First-principles data

Crystal	Symmetry	Case	experiment	Method	K$_0$ [GPa]
LaRu2P2	I4/mmm	-	bulk modulus = 105 GPa (ThCr2Si2-type tetragonal (uncollapsed), single crystal, high-pressure single-crystal x-ray diffraction)	PET-OMAD-S (machine-learned potential)	110
Sn$_2$Ni$_3$Te$_2$	R-3m	-	-	PET-MAD-S 1.6 (machine-learned potential)	69
CrB-type ScSi	Cmcm	-	-	PET-OMAD-S (machine-learned potential)	103
rock-salt zirconium carbide	Fm-3m	-	bulk modulus = 223 GPa (cubic, 293 K, polycrystal average from single-crystal data)	PBEsol	237
rock-salt indium monotelluride	-	-	bulk modulus = 69.7 GPa (6-coordinate)	PBEsol	49
RhRu$_3$	P-6m2	-	-	MACE-MPA-0 (machine-learned potential)	337
rock-salt sodium iodide	-	at 1 GPa	NaI (rocksalt, Fm-3m) at ambient pressure: bulk modulus = 15.1 GPa (293 K)	PBEsol	22
AgCaTeF	P4/nmm	-	-	PET-OMAD-S (machine-learned potential)	58
TaMoC$_2$	P-3m1	-	-	PBEsol	335
ordered CaTe$_{0.5}$S$_{0.5}$	P4/mmm	-	-	PET-OMAD-S (machine-learned potential)	47
AlBN$_2$	P-4m2	-	-	PBEsol	270
zinc-blende InSb	F-43m	-	bulk modulus = 46.9 GPa (298 K, from single-crystal elastic constants)	PBEsol	43
A15 V3Sb	Pm-3n	-	-	PET-OMAD-S (machine-learned potential)	177
ZnBeSe$_2$	P-4m2	-	-	LDA	78
NbAlC$_2$	R-3m	-	-	PBEsol	252
B1 barium selenide	-	-	bulk modulus = 39.6 GPa (298 K, isothermal)	PBEsol	40
AuCu$_2$Y$_3$	P-3m1	-	-	PET-OMAD-S (machine-learned potential)	79
potassium iodide	Fm-3m	-	bulk modulus = 11.7 GPa	PBEsol	12
W5Mo3	R32	-	-	r2SCAN	297
ordered K$_{0.25}$Na$_{0.75}$MgSb	I4mm	-	-	PET-OMAD-S (machine-learned potential)	26
NbV2B6	R-3m	-	-	PBEsol	297
YTi$_2$N	P6$_3$/mmc	-	-	PET-OMat-S (machine-learned potential)	85
rock-salt tantalum carbide	-	at 5 GPa	TaC (Fm-3m) at ambient pressure: bulk modulus = 330 GPa (298 K, isothermal)	PET-OMAD-S (machine-learned potential)	328
ordered GeS$_{0.5}$Te$_{0.5}$	R3m	-0.75% biaxial strain in the (0001) plane	-	rev-vdW-DF2	41